First-principles data

Formula & Symmetry & Case & Functional & Remark & Result & measured \\
\hline
Ge4SSe2Te & Cmmm & - & DFT-LDA & - & volume 21.9 Å³/atom & - \\
Pd$_{6}$SnTa & P4/mmm & - & MACE-MPA-0 (machine-learned potential) & - & frequency of the lowest Γ-point optical mode (negative values denote imaginary frequencies) 82.47 cm⁻¹ & - \\
HfNbSi$_{2}$O$_{7}$ & C2, no. 5 & cell parameters taken from HfVSi$_{2}$O$_{7}$ & r2SCAN meta-GGA & - & frequency of the lowest Γ-point optical mode (negative values denote imaginary frequencies) -59.75 cm⁻¹ & - \\
Mg5PdIn & P4/mmm & - & SG4 & - & heat of formation -0.25 eV atom⁻¹ & - \\
8H-CSi & P6$_{3}$mc & -1.5% uniaxial strain along [1-100] & mTASK & - & calculated bandgap 2.28 eV & unstrained CSi (8H, P63mc): band gap = 2.86 eV (indirect, exciton gap) \\
Br$_{5}$ClLuRb$_{3}$ & P1 & - & HSE06 hybrid DFT & - & volume 40.2 Å³/atom & - \\
Ca$_{2}$HfO$_{6}$Zr & C2/m & - & r2SCAN+D3(BJ) & - & heat of formation -3.62 eV atom⁻¹ & - \\
As$_{4}$Cu$_{2}$Mg$_{2}$Sr$_{3}$ & P$\bar{3}$m1 & - & HSE06 hybrid DFT & - & calculated direct band gap 1.234 eV & - \\
Zr6WPt & I4/mmm & at 3 GPa & DFT-LDA & - & density of electronic states g(E) within roughly 0.2 eV on either side of the Fermi level 1.115 states/eV per atom & - \\
Bi$_{2}$SnTe$_{4}$ & R$\bar{3}$m & - & r2SCAN+rVV10 & - & frequency of the lowest Γ-point optical mode (negative values denote imaginary frequencies) 28.50 cm⁻¹ & - \\
Cu2CdPbS2Se2 & C2 & - & DFT (PBEsol) & without LO-TO splitting & highest-frequency Γ mode without LO–TO splitting 287 cm⁻¹ & - \\
nitratine (NaNO3) & R-3c & - & DFT (PBEsol) & - & calculated bandgap 3.00 eV & - \\
CY$_{2}$ & P$\bar{3}$m1 & - & r2SCAN meta-GGA & - & volume 23.3 Å³/atom & CY2 (R-3m): volume = 22.71 Å³/atom (diffraction) \\
Zr2GaAl3 & R-3m & - & DFT (PBEsol) & - & c$_{44}$ 96.70 GPa; ν$_{VRH}$ 0.186; aggregate compressional wave velocity V$_{P}$ 6.792 km/s; transverse elastic wave velocity in the polycrystal 4.217 km/s; θ$_{D}$ from elastic constants 537.5 K & - \\
BeHgS$_{4}$Zn$_{2}$ & R3m & -0.75% uniaxial strain along [1-100] & DFT (PBEsol) & doubtful & low-frequency dielectric constant 11.3 & - \\
N$_{4}$TaV$_{2}$Zr & Pmm2 & - & HSE06 hybrid DFT & - & density of electronic states g(E) within roughly 0.2 eV on either side of the Fermi level 0.378 states/eV per atom & - \\